SnGeSi2O8 (Immm); r2SCAN+rVV10; hole effective mass (harmonic mean over directions): 1.328 mₑ
HfSSe, sheet, +3.2% uniaxial strain along a shortest lattice vector, other dimensions held; DFT-r2SCAN; hole effective mass (harmonic mean over directions): 0.221 mₑ
quartz (SiO2) (P3_221, #154); GLLB-SC (remark: doubtful); hole effective mass (harmonic mean over directions): 4.728 mₑ
B6N5As (R32, #155); rVV10; hole effective mass (harmonic mean over directions): 0.432 mₑ; Hill shear modulus: 65.85 GPa; polycrystalline Young's modulus (Hill): 164.8 GPa; C11: 669.5 GPa; C12: 179.3 GPa
antifluorite K2Se, biaxially strained by +3% in the (001) plane; DFT-r2SCAN (remark: doubtful); hole effective mass (harmonic mean over directions): 3.243 mₑ
Sr2HfZrO6 (I4/m); revTPSS (remark: doubtful); hole effective mass (harmonic mean over directions): 2.463 mₑ
CaMgNF (I-4m2, #119); WC; hole effective mass (harmonic mean over directions): 0.858 mₑ
ScGaAl2N4 (P3m1); PW91; hole effective mass (harmonic mean over directions): 0.659 mₑ
ScInAl2N4 (P2/m); DFT-PBE (remark: doubtful); hole effective mass (harmonic mean over directions): 0.556 mₑ
gamma-TaNO, -0.5% uniaxial strain parallel to [010]; rev-vdW-DF2; hole effective mass (harmonic mean over directions): 1.113 mₑ
InGaAl2P4 (P3m1); DFT-PBEsol; hole effective mass (harmonic mean over directions): 0.334 mₑ
Si2GeO6 (C2, #5), biaxially strained by -1% in the (001) plane; vdW-DF2 (remark: doubtful); hole effective mass (harmonic mean over directions): 4.029 mₑ
RbCdCl3 (P63mc), on the lattice of RbCdBr3; DFT-PBEsol (remark: doubtful: the cells may differ in a second way, such as a distortion that only some of them made, so their differences needn't come from the stated change); hole effective mass (harmonic mean over directions): 1.628 mₑ
MgZnSi2As4 (I-4, #82); PW91; hole effective mass (harmonic mean over directions): 0.181 mₑ
ZrSi5N8 (Pm, #6); DFT-PBE; hole effective mass (harmonic mean over directions): 1.218 mₑ
TaNbO5 (Pmm2), +0.5% uniaxial strain along [001]; DFT-PBE; hole effective mass (harmonic mean over directions): 1.920 mₑ; strain energy E_s: 0.253 meV atom⁻¹; tension-positive uniaxial stress: 1.395 GPa
ordered W0.25Mo0.75S2 (Pmm2, #25); rev-vdW-DF2; hole effective mass (harmonic mean over directions): 0.767 mₑ
K2CuAsCl6 (Fm-3m, #225); DFT-PBEsol; hole effective mass (harmonic mean over directions): 0.348 mₑ; Hill shear modulus: 14.97 GPa; polycrystalline Young's modulus (Hill): 39.94 GPa; C11: 60.41 GPa; C12: 29.76 GPa
Ca5As3H (P6_3/mcm, #193); DFT-PBEsol; hole effective mass (harmonic mean over directions): 0.173 mₑ
cubic ZrO2 (Fm-3m); DFT-PBEsol; hole effective mass (harmonic mean over directions): 0.698 mₑ
K4PbCSe (R3m, #160); PBE+D3(BJ) (remark: doubtful); hole effective mass (harmonic mean over directions): 3.982 mₑ
GaB2AsSb2 (Imm2); DFT-PBEsol; hole effective mass (harmonic mean over directions): 0.163 mₑ
La3YO6 (R-3, #148), biaxially strained by -1% in the (0001) plane; DFT (LDA) (remark: doubtful); hole effective mass (harmonic mean over directions): 6.833 mₑ
AlGaP2S8 (C2); DFT-r2SCAN; hole effective mass (harmonic mean over directions): 0.801 mₑ
Mg3Cd3Zn2S8 (C2/m, #12); DFT-r2SCAN; hole effective mass (harmonic mean over directions): 0.557 mₑ
YScInN3 (P3m1), +3.6% shear strain between [11-20] and [0001]; AM05 (remark: doubtful); hole effective mass (harmonic mean over directions): 0.504 mₑ
ordered Cd0.5Zn0.5Te (P-4m2, #115); DFT-PBEsol; hole effective mass (harmonic mean over directions): 0.161 mₑ
β-BiF3, biaxially strained by -3% in the (001) plane; DFT-PBE (remark: doubtful); hole effective mass (harmonic mean over directions): 2.432 mₑ
Pb7Bi4Se13 (C2/m), -1% uniaxial strain along [100]; DFT-PBEsol; hole effective mass (harmonic mean over directions): 0.903 mₑ; strain energy E_s: 0.366 meV atom⁻¹; tension-positive uniaxial stress: -0.404 GPa
ordered PbS0.5Te0.5 (C2/m, #12), -1.5% uniaxial strain parallel to [001]; DFT-PBEsol (remark: doubtful: the gap is so narrow that the bands may be inverted); hole effective mass (harmonic mean over directions): 0.110 mₑ
wurtzite ZnS (P63mc); DFT-PBE; hole effective mass (harmonic mean over directions): 0.441 mₑ; vs experiment: hole mass = 1.4 m_e (along c, top)
GeSi2N4 (Cc), -3% uniaxial strain along [001], other dimensions held; GFN1-xTB (tight binding) (remark: doubtful); hole effective mass (harmonic mean over directions): 2.235 mₑ